DFT results

## triclinic RhTe7Se32 [P1, triclinic], (10-1) slab
r2SCAN+rVV10 results
remark: perhaps lowered by a distortion
surface formation energy: 0.22 J/m²

## monoclinic LiGe2As3 [Cc, monoclinic]
r2SCAN+rVV10 results
ρ_calc: 4.62 g/cc
signed distance to the hull of all other phases (positive above): 36 meV per atom
E_coh: 3.35 eV/atom

## Lu5Ge3 [P63/mcm]
r2SCAN results
bulk modulus B: 84 GPa

## cubic GaNi2O4 [Fd-3m, cubic]
r2SCAN results
ρ_calc: 6.07 g/cc
signed distance to the hull of all other phases (positive above): 15 meV per atom
E_coh: 4.84 eV/atom
N(E_F): 0.45 per eV per atom

## Zr3SiN2 [P63/mmc]
r2SCAN results
cell volume per atom: 14.3 Å^3/atom

## monoclinic MnF3 [C2/c, monoclinic]
r2SCAN+U results
formation enthalpy: -2.77 eV/atom
measured: formation enthalpy = -1071.1 kJ/mol (298 K)

## orthorhombic Bi2Sr2O5 [Pnma, orthorhombic]
r2SCAN results
bulk modulus B: 50 GPa

## rhombohedral Pd15P2 [R-3, rhombohedral], (10-14) slab
r2SCAN+rVV10 results
surface formation energy: 1.83 J/m²

## B2 RhFe [Pm-3m, cubic]
r2SCAN results
shear modulus μ: 87 GPa
elastic modulus (E): 230 GPa
measured: Young's modulus = 170 GPa (measured Young's modulus)

## monoclinic Pd6S [P21/c, monoclinic], (010) slab, slab: large
RPBE results
ΔE_O (RPBE): 1.47 eV
DFT-RPBE OOH adsorption energy: 4.20 eV
RPBE ΔΔE_ads (O − OOH): -2.73 eV

## tetragonal Ba24Ge7ReO40 [I-4m2, tetragonal]
r2SCANh results
calculated E_g: 2.20 eV

## Ba2Ti3Ta4O18 [P21/c]
r2SCAN results
ρ_calc: 6.92 g/cc
signed distance to the hull of all other phases (positive above): 1 meV per atom
E_coh: 7.04 eV/atom